Simulation summary

PET-OMAD-S (machine-learned potential) run on MoRu3 (#156), +3% strain applied along the [0001] axis finished: V/N = 14 Å3/atom
PET-OMat-S (machine-learned potential) run on MnP-type NiSi finished: V/N = 12 Å3/atom [expt.: volume 12.10 Å³/atom (diffraction)]
PET-OMAD-S (machine-learned potential) run on CuPt-ordered In2PAs finished: V/N = 27 Å3/atom
PET-MAD-S 1.6+D3(BJ) (machine-learned potential) run on NaLaZr2O6 (#121) finished: V/N = 13 Å3/atom
PET-OMAD-S+D3(BJ) (machine-learned potential) run on O1-NiO2 (P-3m1), -1.5% biaxial strain in the (0001) plane finished: V/N = 10 Å3/atom
GFN1-xTB (tight binding) run on WMo3S8 (#187), biaxially strained by -1% in the (0001) plane (remark: doubtful: it relaxed to a cell whose proportions differ from the given one's by over 8%) finished: V/N = 17 Å3/atom
DFT-PBEsol run on zincblende HgSe finished: V/N = 29 Å3/atom [expt.: volume 28.15 Å³/atom (diffraction)]
DFT (LDA) run on α-Sn (Fd-3m) finished: V/N = 33 Å3/atom [expt.: volume 34.19 Å³/atom (diffraction)]
DFT-PBE run on Sn3GeSi (#160), biaxially strained by -1% in the (0001) plane finished: V/N = 30 Å3/atom
DFT-PBE run on HfZrS3O (Amm2) finished: V/N = 20 Å3/atom
DFT-PBEsol run on ζ-FeZn13, biaxially strained by +1.6% in the (001) plane finished: V/N = 14 Å3/atom [expt.: unstrained FeZn13 (C2/m): volume 14.66 Å³/atom (293 K, diffraction)]
r2SCAN+rVV10 run on alpha-PbO (#129) finished: V/N = 20 Å3/atom [expt.: volume 19.64 Å³/atom (2 K, diffraction)]
CHGNet 0.3.0 (machine-learned potential) run on La2FeAlO6 (#123), at 20 GPa finished: V/N = 11 Å3/atom
DFT (r2SCAN) run on HfZrGe2O8 (#82) finished: V/N = 10 Å3/atom
DFT-PBE run on 4H-SiC (P63mc), -2.4% biaxial strain in the (0001) plane finished: V/N = 10 Å3/atom [expt.: unstrained SiC (R3m): volume 10.36 Å³/atom (diffraction)]
DFT (r2SCAN) run on HfSiC2 (P3m1) finished: V/N = 13 Å3/atom